When As₂Ga₂InP (space group P3m1) is calculated with r²SCAN, the a-axis lattice constant is 4.043 Å and the c is 20.13 Å.

We ran r2SCAN+rVV10 on LaNiP₂Rh(100) surface (space group P4/nmm) (6.1 Å film) and found that its work function Φ is 3.76 eV.

We ran r2SCAN+rVV10 on neutral N in an interstitial position (Nᵢ) in PdV₂ (space group P4/nmm) (24-atom cell) and found that its density of states within about 0.4 eV of the Fermi energy is 0.779 states/eV per atom.

When Mg₂SeTe (space group P4/mmm) is calculated with HSE06+BSE, the median ħω of optical transitions is 4.740 eV.

When the (11-20) surface of MgHgBeS3 (space group P3m1) (3.9 Å film) is calculated with r2SCAN+rVV10, the E_vac − E_CBM is 3.33 eV.

When F₆PdZn(112̄0) surface (space group R3̄) (5.0 Å film) is calculated with GGA-PBEsol, the valence band maximum below the vacuum level is 8.43 eV.

We ran r²SCAN on Mo₂Ta₃W₄ (space group P3̄m1) and found that its density of states within about 0.2 eV of the Fermi energy is 0.419 states/eV per atom.

We ran HSEsol on a 2D form of Ga₂In₂SSe₃ (space group Pm) (1 layer) (remark: doubtful) and found that its valence band maximum below the vacuum level is 6.56 eV.

When neutral Au on the Ni site (Au_Ni) in AuGaNi₂ (space group P4/mmm) (32-atom cell, from the pure elements) is calculated with r2SCAN+rVV10, the formation energy is 0.54 eV.

When Te substituting for W in WPbO4 (space group P213) (1 in 4) is calculated with HSE, the theoretical maximum gap around the Fermi energy is 4.038 eV and the theoretical E_gap (HOMO-LUMO) is 4.038 eV. Measurements on undoped WPbO4 (I41/a) find an optical gap of 4.3 eV (exciton peak from polarized reflectivity).

When F₄FeMg(001) surface (space group C2/c) (7.1 Å film) is calculated with HSE, the valence band maximum below the vacuum level is 6.44 eV.

We ran r²SCAN on neutral Ag on the Sn site (Ag_Sn) (site 1 of 3) in Ag₃AlSn₄Sr₂ (space group P4̄m2) (30-atom cell) and found that its average nearest-neighbor outward relaxation at the defect site is -0.022 Å and its greatest distance moved by any host atom is 0.114 Å.

When a neutral Mg vacancy in MgVSiO5 (space group Cc) (32-atom cell) is calculated with r2SCANh, the theoretical maximum gap around the Fermi energy is 1.332 eV, the theoretical E_gap (HOMO-LUMO) is 0.414 eV, the total spin moment ms of the cell is 2 μ_B and the maximum spin magnetic moment on a single atom is 0.805 μ_B.

We ran GGA-PBEsol on cobalt chromate(110) surface (space group Cmcm) (13.4 Å film) and found that its net magnetic moment μ is 0.20 μ_B/atom.

We ran SevenNet-l3i5 (machine-learned potential) on a neutral La vacancy (V_La) (next to 2 P, 1 Rh and 3 S) in La₆P₂RhS₃ (space group C2/m) (36-atom cell, from the pure elements) and found that its formation energy is 3.54 eV.

When a neutral Ni-on-Zn antisite (14-fold site) in PdNiZn5 (space group P4/mmm) (28-atom cell, from the pure elements) is calculated with GGA-PBEsol, the formation energy is -0.24 eV.

When a neutral Se vacancy (V_Se) (site 2 of 2) in MoSeTe (space group P3̄m1) (36-atom cell, from the pure elements) is calculated with HSE (remark: doubtful: it includes the strain energy of another functional's geometry), the formation energy is 3.51 eV.

When Co₂Ni₄Pt₃(100) surface (space group C2/m) (10.4 Å film) is calculated with r²SCAN, the surface energy γ is 2.45 J/m^2.

We ran r²SCAN on Nb₃Ta₂Zr (space group P4/mmm) and found that its density of states within about 0.2 eV of the Fermi energy is 1.465 states/eV per atom.

When S substituting for Te (S_Te) (10-fold site) in Te₃Tl₅ (space group I4/mcm) (1 in 12) is calculated with SevenNet-0 (machine-learned potential), the ΔE_sub is 0.01 eV.

We ran r²SCAN on RuTiV₂ (space group F4̄3m) and found that its a-axis lattice constant is 6.046 Å.

When Ba₂CaSSe₃Sr (space group P1) is calculated with r2SCAN+rVV10 (remark: doubtful: it includes the strain energy of another functional's geometry), the formation enthalpy is -2.37 eV/atom.

When neutral P on the N site (P_N) in In₄NP₃ (space group Pmm2) (32-atom cell) is calculated with HSE, the theoretical maximum gap around the Fermi energy is 0.586 eV and the theoretical E_gap (HOMO-LUMO) is 0.586 eV.

When AgAsCaO₄ (space group Cmcm) is calculated with HSE, the a-axis lattice constant is 5.879 Å, the unit-cell edge length b is 9.442 Å and the c is 7.083 Å.